Simulation summary

According to DFT-LDA, cubic lead(II) titanate has a heat of formation of -2.67 eV per atom. When PbTiO3 (P4mm) is measured, the formation enthalpy is -1194 kJ/mol, or -2.476 eV/atom (298 K, Kubaschewski's thermochemical tables). At the DFT (PBEsol) level, SrAg2GeP (I4mm) shows a theoretical E_gap of 0.00 eV. According to hybrid DFT (HSE06), CdZnS2 (Pmn21) (cell parameters taken from CdZnSe2) has a theoretical E_gap of 2.13 eV. At the DFT (r2SCAN) level, K2BeGeTe4 (I-4) (+3% biaxial strain in the (001) plane) shows a lattice parameter a of 7.988 Å, a c-axis lattice parameter of 8.674 Å, a density of 4.022 g/cm^3, a mean nearest-neighbour (NN) spacing of 2.787 Å, a shortest Te–X distance (X in the first shell) of 2.478 Å and a first-shell Te bond distance (max.) of 2.638 Å. According to PET-OMAD-S (machine-learned potential), Hg5S4Se (I-4) has a minimum optical phonon frequency ω_min at the Γ point (imaginary modes negative) of 22.56 cm-1. At the WC level, CsKBi2O4 (C2) (remark: doubtful: it includes the strain energy of another functional's geometry) shows a heat of formation of -1.32 eV per atom. At the MS-PBEl level, RuCo2GeSi2 (P4mm) shows a net magnetic moment μ of 0.30 μ_B/atom. At the DFT (PBEsol) level, Ga3BP4 (R3m) (at a pressure of 5 GPa) shows a lattice parameter a of 3.626 Å, a c-axis lattice parameter of 36.02 Å, a density of 4.176 g/cm^3, a mean nearest-neighbour (NN) spacing of 2.172 Å, a shortest Ga–X distance (X in the first shell) of 2.266 Å and a first-shell Ga bond distance (max.) of 2.311 Å. At the MACE-MPA-0 (machine-learned potential) level, Sr2Y (I4/mmm) shows a mean atomic volume of 44.5 A^3/atom. At the DFT (PBEsol) level, C15 TiCo2 ((110) in-plane biaxial strain of +2%) shows a minimum optical phonon frequency ω_min at the Γ point (imaginary modes negative) of -56.36 cm-1. At the MVS level, BaCrF6 (R-3m) (-0.5% biaxial strain in the (0001) plane) shows a net magnetic moment μ of 0.25 μ_B/atom. At the r2SCAN+rVV10 level, GeSbS3 (R3m) shows an elastic stiffness c33 of 41.48 GPa, an elastic stiffness c44 of 11.33 GPa and a ν_VRH of 0.351. At the SevenNet-l3i5 (machine-learned potential) level, FeCo2In3Ga (C2/m) shows an isotropic shear modulus μ (Hill approximation) of 36.19 GPa, an E_VRH of 96.61 GPa, an ω_max(Γ) of the simulation cell of 262.4 cm-1, an E_mix (ref. FeCo2In4 and FeCo2Ga4, both I4/mmm) of 34.30 meV per atom, a ν_VRH of 0.335 and a longitudinal sound speed in the polycrystalline material of 4.161 km s⁻¹. At the LAK level, SnGe2Si5 (P-42m) shows a mean atomic volume of 23.1 A^3/atom. At the PET-OMat-S (machine-learned potential) level, CuAl5 (P2/m) shows a minimum optical phonon frequency ω_min at the Γ point (imaginary modes negative) of 85.51 cm-1. According to DFT (r2SCAN), TaAgAl (P4/nmm) has a heat of formation of -0.06 eV per atom. According to DFT (PBEsol), ZnHfN2 (R-3m) has an elastic stiffness c44 of -4.26 GPa. At the SevenNet-0 (machine-learned potential) level, Sc2TiRuAl2 (I4mm) (remark: doubtful: it relaxed to a cell whose proportions differ from the given one's by over 8%) shows a heat of formation of -0.55 eV per atom. At the DFT (PBEsol) level, Co6Zn3SiGe2 (Cmmm) (remark: doubtful: it relaxed to a cell whose proportions differ from the given one's by over 8%) shows a longitudinal sound speed in the polycrystalline material of 5.761 km s⁻¹, a speed of sound (shear waves, polycrystal) of 2.853 km s⁻¹ and a Debye temperature (elastic) of 426.1 K. According to DFT (PBEsol), ZnZr3N4 (I4/mmm) has an incompressibility of 247 GPa. At the MACE-MPA-0 (machine-learned potential) level, Nb4MoC2N3 (P-6m2) shows a minimum optical phonon frequency ω_min at the Γ point (imaginary modes negative) of 80.37 cm-1. According to DFT (PBEsol), AgPb2Br5 (C2/c) (at a pressure of 2 GPa) (remark: without LO-TO splitting) has a highest optical phonon frequency at Γ of 152 cm-1. At the DFT (PBEsol) level, monoclinic indium orthotantalate (-1% [010] uniaxial strain) shows a minimum optical phonon frequency ω_min at the Γ point (imaginary modes negative) of 105.5 cm-1, a relative permittivity εr (electronic contribution, averaged over directions) of 4.957 and an orientationally averaged refractive index in the long-wavelength limit of 2.226. According to DFT-LDA, BeCdGe2As4 (I-4) (remark: doubtful: it includes the strain energy of another functional's geometry) has a heat of formation of -0.07 eV per atom.